diboron trioxide (B₂O₃) (space group P2₁/m, #11)
functional: r²SCAN+rVV10
mean atomic volume: 11.1 Å^3/atom
expt.: B2O3 (P3121): volume 9.05 Å³/atom (diffraction)

SnV₃ (space group Pm3̄n, #223)
functional: r2SCAN meta-GGA
largest atom-resolved magnetic moment: 1.51 Bohr magnetons
net magnetization: 0.00 T
abs((N_↑ − N_↓)/(N_↑ + N_↓)) at EF: 0.0 %
FM stabilisation energy against the most favourable competing order: -55 meV per magnetic atom

Li2MnFeO4 (space group P2/m)
functional: r²SCAN+U+V (U and V by linear response)
largest atomic magnetic moment from r²SCAN+U+V: 4.00 Bohr magnetons

inverse Heusler Fe₂NiSi
functional: r2SCAN meta-GGA
mean atomic volume: 11.1 Å^3/atom

Al₄Co₂Sc₃ (space group P6̄, #174)
functional: r2SCAN meta-GGA
mean atomic volume: 16.4 Å^3/atom

Be₂MgO₈P₂ (space group C2, #5)
functional: HSE06 hybrid DFT
magnetic moment: 0.00 μ_B/atom

FeH₄Li₂ (space group I4/mmm, #139)
functional: r2SCAN meta-GGA
density ρ: 2.45 g/cm³
formation energy ΔEcp relative to the most competing phases: 61 meV per atom
E_coh: 2.71 eV/atom

BaCuTe₃Y (space group Cmcm, #63)
functional: HSE06 hybrid DFT
theoretical band gap: 1.23 eV

Pb2(PO4)I (space group P-1)
functional: r2SCAN meta-GGA
magnetic moment: 0.00 μ_B/atom

BiCaNa (space group Pnma, #62)
functional: r2SCAN meta-GGA
density ρ: 4.92 g/cm³
formation energy ΔEcp relative to the most competing phases: -29 meV per atom
E_coh: 2.66 eV/atom

Al₂BaTe₄ (space group P4/nbm, #125)
functional: r²SCAN+rVV10
heat of formation: -1.06 eV/atom

Au₂ScSi₂ (space group I4/mmm, #139)
functional: r2SCAN meta-GGA
magnetic moment: 0.00 μ_B/atom

AlFe₅Mn₂ (space group P4/mmm, #123)
functional: r2SCAN meta-GGA
heat of formation: -0.05 eV/atom

ordered Mg₁.₅Zn₁.₅N₂ (space group Pmc2₁, #26)
functional: HSE06 hybrid DFT
theoretical band gap: 1.32 eV

BaCoDy₂O₅ (space group Immm, #71)
functional: DFT (PBE)
heat of formation: -2.71 eV/atom

Li4La3Ge4 (space group Immm)
functional: r2SCAN meta-GGA
theoretical band gap: 0.00 eV